Computed values

PBEsol gives CdTiO3 [Pnma] a calculated smallest direct gap of 2.192 eV. As measured, it has a band gap of 2.8 eV (powder, diffuse reflectance).

rev-vdW-DF2 gives MgGeO<sub>2</sub> [No. 8] (remark: doubtful: it relaxed to a cell whose proportions differ from the given one's by over 8%) a volume of 13.6 Å³/atom.

PBEsol predicts that InSnPS<sub>6</sub> [No. 146] has a hole mass (harmonic mean over directions) of 0.627 m_e.

r2SCAN predicts that a freestanding sheet of W<sub>3</sub>ZrS<sub>7</sub>Se has a density of states within about 0.2 eV of the Fermi level of 0.434 states/eV per atom.

rVV10 gives C<sub>16</sub>H<sub>15</sub> [No. 2] (P = 2 GPa) a volume of 7.8 Å³/atom.

vdW-DF-cx predicts that Na<sub>3</sub>NO<sub>3</sub>Se [No. 161] (remark: doubtful: it includes the strain energy of another functional's geometry) has a formation energy of -0.89 eV/atom.

r2SCAN predicts that AgYPo<sub>2</sub> [No. 166] has a lattice constant a of 4.494 Å, a lattice constant c of 21.62 Å, a density of 8.098 g/cm³ and a mean distance to the nearest neighbour of 3.145 Å.

PET-OMAD-S (machine-learned potential) gives Pd<sub>6</sub>SbTe<sub>2</sub> [No. 107] ((001) plane strained biaxially by +1%) a volume of 18.8 Å³/atom.

HSE06+D3(BJ) predicts that C<sub>8</sub>H<sub>8</sub>Br<sub>4</sub> [No. 14] (P = 0.5 GPa) has a lowest optical phonon at the zone centre (negative if imaginary) of 29.69 cm⁻¹.

TM predicts that argentous oxide (Ag<sub>2</sub>O) [No. 136] has a calculated band gap of 0.00 eV. Experimentally, Ag2O (Pn-3m) has a band gap of 1.2 eV.

HSE06 predicts that RhPdNi<sub>2</sub>Ge<sub>2</sub> [No. 99] has a calculated band gap of 0.00 eV.

PBEsol gives Fe<sub>2</sub>CoMn<sub>3</sub> [No. 10] ((010) plane strained biaxially by -1%) a net magnetic moment of 0.00 μB/atom.

MACE-MPA-0 (machine-learned potential) gives K2LaO6Ru [Fm-3m] a bulk modulus of 98 GPa.

AM05+SOC gives NbCo<sub>2</sub>Pt [No. 225] a net magnetic moment of 0.21 μB/atom.

HSE06 predicts that Zr<sub>8</sub>CoNiGa<sub>2</sub> [No. 89] has a calculated band gap of 0.00 eV.

G0W0+BSE gives CdZrSi<sub>2</sub>O<sub>7</sub> [No. 5] a binding energy of the lowest direct exciton of 0.603 eV, an energy of the lowest bright exciton of 5.914 eV and a refractive index at 589 nm with excitons of 1.841.

r2SCAN gives Li3TaSe4 [I-42m] a mean electron effective mass of 1.42 m_e.

mBEEF predicts that Pd2Al [I4/mcm] has a volume of 14.6 Å³/atom.

HSE06 gives Pb<sub>2</sub>HfTiO<sub>6</sub> [No. 225] a mean electron effective mass of 0.28 m_e.

PBEsol predicts that BaCu<sub>3</sub>Si [No. 129] has a volume of 18.3 Å³/atom.

vdW-DF3-opt1 predicts that InBiSb2S3Te3 [Cm] (Cm order with 100% unlike pairs) has a mean electron effective mass of 0.17 m_e.

BLYP gives LaRuPtSi2 [P4/nmm] (remark: doubtful: it includes the strain energy of another functional's geometry) a formation energy of -0.87 eV/atom.

LDA gives Co<sub>4</sub>Ga<sub>3</sub>Ge [No. 146] (remark: doubtful: it includes the strain energy of another functional's geometry) a formation energy of -0.32 eV/atom.

r2SCAN predicts that C<sub>14</sub>H<sub>18</sub>Br<sub>2</sub>At<sub>2</sub>N<sub>2</sub> [No. 2] (uniaxially strained by +1.5% along [100], zero transverse strain) has a mean distance to the nearest neighbour of 1.298 Å, a shortest distance from N to its first shell of neighbours of 1.352 Å and a longest distance from N to its first shell of neighbours of 1.353 Å.